Formula, Space group, Case, Method, Volume [Å³/atom], experimental value
Ti2MnAl, F-43m, -, PBE, 15.2, -
Ga₅Rh₄Tc, "C2/m, #12", -, r2SCAN, 13.6, -
Ga₅Mn₂, "P4/mbm, #127", -, PBE, 15.0, "volume 15.19 Å³/atom (293 K, diffraction)"
spinel CoFe2O4, Fd-3m, -, r2SCAN+U, 10.8, -
WVTlCl₆, "P3m1, #156", -, r2SCAN+U, 28.8, -
HfCu₂Te₃, "C2/m, #12", -, PBE, 25.4, volume 24.42 Å³/atom (diffraction)
Al₂Li₂SeSCl₄, "P2/c, #13", -, r2SCAN+rVV10, 22.9, -
Cu₃TlS₂, "C2/m, #12", -, r2SCAN, 18.0, -
MoTeSe, "P3m1, #156", -, r2SCAN+rVV10, 23.0, -
ilmenite silver bismuthate, -, -, r2SCAN+rVV10, 14.4, volume 14.81 Å³/atom (diffraction)
merenskyite (palladium ditelluride), -, -, r2SCAN, 25.1, "volume 23.90 Å³/atom (113 K, diffraction)"
KIF₂, "R3̄m, #166", -, PBE, 27.6, -
Ti₂Sb, "Cmce, #64", -, PBE, 19.1, -
Sn₂In₂Li₂Cs, "R3̄m, #166", -, r2SCAN, 29.8, -
CsHSO4, P21, -, r2SCAN+rVV10, 15.7, CsHSO4 (P21/c): volume 16.31 Å³/atom (diffraction)
Au₂Ca₂BaAs₂, "Immm, #71", nonmagnetic calculation, PBE, 26.4, -
TlAuGd, "F4̄3m, #216", -, r2SCAN, 26.6, -
CsPbIO6, P312, -, r2SCAN+rVV10, 19.0, -
Ca4SbAsO, I4mm, -, r2SCAN+rVV10, 24.0, -
AuCs₂SF, "Cmcm, #63", -, HSE06, 34.9, -
mottramite (lead copper vanadate hydroxide), -, -, r2SCAN, 11.9, volume 12.01 Å³/atom (diffraction)
HfNiP, P-6m2, -, r2SCAN, 14.3, -
SnNi₄Mg₁₃, "Immm, #71", -, r2SCAN, 19.1, -
NdNaTe₂, "R3̄m, #166", -, PBE, 33.9, -
B₂H₅Cl, "P2₁/m, #11", -, r2SCAN+D4, 11.6, -
UAgF₆, "R3̄, #148", -, r2SCAN+U, 17.7, -
Pt₈Ir, "R3̄, #148", nonmagnetic calculation, r2SCAN, 15.2, -
CoLaBaO₄, "Cmmm, #65", -, r2SCAN, 13.8, -
Fe₈Si₃O₁₆, "Cm, #8", -, r2SCAN+U, 10.6, -
PdNi₂Lu₆, "Immm, #71", -, r2SCAN, 21.9, -
TiLaBaO₄, "P4/nmm, #129", -, r2SCAN, 14.6, -
Nd₄O₅Te, "I4̄, #82", -, PBE, 19.1, -